## Ba2MoWO8 [I-4], 1 + 1 superlattice
HSE06 hybrid DFT results
mean atomic volume: 16.9 A^3/atom

## MoFePt2 intermetallic [P4/mmm]
DFT (PBEsol) results
DOS near E_F (about ±0.4 eV): 0.735 states/eV per atom
degree of spin polarisation around E_F: -25.08 %
maximum local spin moment: 2.904 μB
orbital contribution to the magnetic moment of the most magnetic element: 0.074 μB
shear modulus (VRH average): 139.7 GPa
VRH Young's modulus: 355.5 GPa

## FeCo2Ni2Pt intermetallic [Cm], (2,2) superlattice
DFT (PBEsol) results
mean atomic volume: 11.4 A^3/atom

## TaRuCoAl [F-43m]
DFT (PBEsol) results
DOS near E_F (about ±0.4 eV): 0.596 states/eV per atom
degree of spin polarisation around E_F: 36.35 %
maximum local spin moment: 0.798 μB

## CsSrSb [P4/nmm]
DFT (PBEsol) results
incompressibility: 16 GPa

## LuNbCo4 intermetallic [F-43m]
PBEsol+DMFT results
largest screened d-shell local moment in the paramagnetic phase: 0.235 μB
maximum equal-time d-shell moment: 1.774 μB
m*/m_band: 1.436

## Mg2RuCu intermetallic [P4/mmm]
r2SCAN meta-GGA results
lattice parameter a: 4.164 Å
unit-cell parameter c: 3.422 Å
crystal density: 5.967 g/cm^3
average nearest-neighbour interatomic distance: 2.695 Å
average distance from Cu to its 12 nearest neighbors: 2.778 Å

## NiAs-type BaO [P63/mmc]
HSE06 hybrid DFT results
shear modulus (VRH average): 29.49 GPa
VRH Young's modulus: 78.08 GPa
C11: 115.5 GPa
C12: 65.27 GPa
C13: 32.65 GPa
C33: 174.4 GPa
observed: BaO (rock salt, Fm-3m): shear modulus 36.7 GPa (280 K, adiabatic, Hill average of single-crystal constants, ultrasonic pulse)

## PrCuO3 [R-3c]
PBEsol+DMFT results
largest screened d-shell local moment in the paramagnetic phase: 0.126 μB
maximum equal-time d-shell moment: 0.942 μB
m*/m_band: 1.342

## hafnium gallium germanide (Hf4GaGe) [P4/mbm], (2,2) superlattice
rMS-RPBEl results
remark: doubtful: it includes the strain energy of another functional's geometry
E_form: -0.58 eV atom⁻¹

## Li2AgAuP4 [P1], 2 + 2 superlattice
DFT (PBEsol) results
mean atomic volume: 17.1 A^3/atom

## InSb2Te4, isolated sheet
optPBE-vdW results
E_form: -0.11 eV atom⁻¹

## sodium nickel copper arsenide (Na2NiCuAs2) [P-6m2]
r2SCAN meta-GGA results
C33: 43.80 GPa
C44: 16.00 GPa
ν_H: 0.297
longitudinal wave velocity of the polycrystalline aggregate: 4.273 km s⁻¹
transverse acoustic velocity v_T in polycrystalline form: 2.295 km s⁻¹
Debye temperature Θ_D from the average sound velocity: 281.5 K

## manganese chromium boride (MnCrB4) [P6/mmm], (2,2) superlattice
BEEF-vdW results
remark: doubtful
E_form: -0.33 eV atom⁻¹

## ZrCuSi [Pnma]
DFT (PBEsol) results
E_form: -0.74 eV atom⁻¹

## PtAg5 [P4/mmm]
EAM (force field) results
mean atomic volume: 16.4 A^3/atom

## hexagonal hafnium diboride
DFT-LDA results
DOS near E_F (about ±0.4 eV): 0.098 states/eV per atom
shear modulus (VRH average): 270.4 GPa
VRH Young's modulus: 615.2 GPa
C11: 652.7 GPa
C12: 71.07 GPa
C13: 145.7 GPa
observed: shear modulus 223 GPa (ceramic), Young's modulus 497 GPa (polycrystal)

## Sr4Ag4AsPBi2 [P3m1], (2,2) superlattice
PET-MAD-S 1.6 (machine-learned potential) results
mean atomic volume: 27.1 A^3/atom

## silver indium gallium oxide (Ag2InGaO4) [P2/m], (1,1) superlattice
HSE06 hybrid DFT results
average distance from In to its 6 nearest neighbors: 2.160 Å
average distance from Ga to its 6 nearest neighbors: 2.029 Å

## scheelite-type zirconium germanate
DD-RSH-CAM results
calculated energy band gap: 6.99 eV

## Pd2YSiP [I4mm]
BLYP results
calculated energy band gap: 0.00 eV

## BaSrGa6Al2 intermetallic [P4mm], (1,1) superlattice
DFT (PBEsol) results
calculated energy band gap: 0.00 eV

## nickel germanide [P6/mmm]
optB86b-vdW results
DOS near E_F (about ±0.4 eV): 0.617 states/eV per atom

## Mo2CoNi intermetallic [Pmm2]
DFT (PBEsol) results
mean atomic volume: 12.6 A^3/atom